Simulation summary

Q: What does DFT (r2SCAN) give for copper niobium oxide (CuNb₃O₈) in P2₁/c, No. 14?
A: The ω_max is 853 1/cm, the phonon band centre is 353 1/cm, the T_D derived from the average phonon frequency is 677 K, the widest phononic band gap is 28 1/cm, the ZPVE is 65.6 meV atom⁻¹ and the c_v at 298 K is 0.490 kJ/(kg K).

Task: estimate the DFT (r2SCAN) result for tetragonal CsN₃.
Answer: ω_max 2143 1/cm, highest long-wavelength LO phonon frequency ω_LO 2143 1/cm, phonon band centre 460 1/cm, T_D derived from the average phonon frequency 882 K, widest phononic band gap 731 1/cm and ZPVE 85.5 meV atom⁻¹

Task: estimate the DFT (r2SCAN) result for calcium gallium arsenide (CaGa₂As₂) in P6₃/mmc, No. 194 (remark: may be too low, without LO-TO splitting).
Answer: ω_max 280 1/cm

Task: estimate the r2SCAN+U result for NiSeO₄ in Cmcm, No. 63.
Answer: ω_max 950 1/cm, highest long-wavelength LO phonon frequency ω_LO 950 1/cm, phonon band centre 406 1/cm, T_D derived from the average phonon frequency 779 K, widest phononic band gap 202 1/cm and ZPVE 75.5 meV atom⁻¹

Q: What does DFT (r2SCAN) give for nickel indium chromium sulfide (NiInCr₄S₈) in F4̄3m, No. 216?
A: The ω_max is 410 1/cm, the phonon band centre is 245 1/cm, the T_D derived from the average phonon frequency is 470 K, the widest phononic band gap is 10 1/cm, the ZPVE is 45.6 meV atom⁻¹ and the c_v at 298 K is 0.481 kJ/(kg K).

Task: estimate the r2SCAN+rVV10 result for Sr5Br8Cl2 in P4/n.
Answer: ω_max 215 1/cm, phonon band centre 108 1/cm, T_D derived from the average phonon frequency 208 K, widest phononic band gap 0 1/cm, ZPVE 20.2 meV atom⁻¹ and c_v at 298 K 0.317 kJ/(kg K)

Q: What does DFT (r2SCAN) give for strontium calcium tungsten oxide (Sr₂CaWO₆) in P2₁/c, No. 14?
A: The ω_max is 817 1/cm, the phonon band centre is 316 1/cm, the T_D derived from the average phonon frequency is 605 K, the widest phononic band gap is 86 1/cm, the ZPVE is 58.7 meV atom⁻¹ and the c_v at 298 K is 0.404 kJ/(kg K).

Q: What does DFT (r2SCAN) give for nickel gold silicide (Ni₃AuSi₆) in R3̄m, No. 166?
A: The ω_max is 439 1/cm, the phonon band centre is 265 1/cm, the T_D derived from the average phonon frequency is 509 K, the widest phononic band gap is 0 1/cm, the ZPVE is 49.3 meV atom⁻¹ and the c_v at 298 K is 0.396 kJ/(kg K).

Q: What does DFT (r2SCAN) give for Cu2ZnSnSe4 in I-42m (remark: may be too low, without LO-TO splitting)?
A: The ω_max is 243 1/cm.

Q: What does DFT (r2SCAN) give for zinc scandium gallium oxide (Zn₃ScGaO₆) in R3m, No. 160?
A: The ω_max is 695 1/cm, the highest long-wavelength LO phonon frequency ω_LO is 676 1/cm, the phonon band centre is 346 1/cm, the T_D derived from the average phonon frequency is 663 K, the widest phononic band gap is 0 1/cm and the ZPVE is 64.3 meV atom⁻¹.

Q: What does DFT (r2SCAN) give for hexagonal Tb(OH)3 in P63/m?
A: The ω_max is 3804 1/cm, the highest long-wavelength LO phonon frequency ω_LO is 3804 1/cm, the phonon band centre is 879 1/cm, the T_D derived from the average phonon frequency is 1687 K, the widest phononic band gap is 2957 1/cm and the ZPVE is 163.5 meV atom⁻¹.

Task: estimate the r2SCAN+U result for Ni2SiO4 in Pnma.
Answer: ω_max 1038 1/cm, highest long-wavelength LO phonon frequency ω_LO 1037 1/cm, phonon band centre 436 1/cm, T_D derived from the average phonon frequency 836 K, widest phononic band gap 209 1/cm and ZPVE 81.1 meV atom⁻¹
Measurements on it find a Debye temperature of 615 K (single crystal, from elastic constants, mean sound speed from measured single-crystal elastic constants).

Task: estimate the DFT (r2SCAN) result for vanadium antimonide (V₅Sb₄) in I4/m, No. 87.
Answer: ω_max 282 1/cm, phonon band centre 171 1/cm, T_D derived from the average phonon frequency 327 K, widest phononic band gap 25 1/cm, ZPVE 31.7 meV atom⁻¹ and c_v at 298 K 0.284 kJ/(kg K)

Q: What does r2SCAN+rVV10 give for ordered Hg₀.₂₅Cd₀.₇₅Te in P4̄3m, No. 215?
A: The ω_max is 161 1/cm, the highest long-wavelength LO phonon frequency ω_LO is 161 1/cm, the phonon band centre is 97 1/cm, the T_D derived from the average phonon frequency is 186 K, the widest phononic band gap is 7 1/cm and the ZPVE is 18.0 meV atom⁻¹.

Task: estimate the DFT (r2SCAN) result for BaGeB₂Se₆ in P1, No. 1.
Answer: ω_max 637 1/cm, highest long-wavelength LO phonon frequency ω_LO 627 1/cm, phonon band centre 229 1/cm, T_D derived from the average phonon frequency 438 K, widest phononic band gap 196 1/cm and ZPVE 42.5 meV atom⁻¹

Task: estimate the r2SCAN+U result for gamma-MnO2 in C2/m.
Answer: ω_max 810 1/cm, phonon band centre 447 1/cm, T_D derived from the average phonon frequency 858 K, widest phononic band gap 25 1/cm, ZPVE 83.2 meV atom⁻¹ and c_v at 298 K 0.586 kJ/(kg K)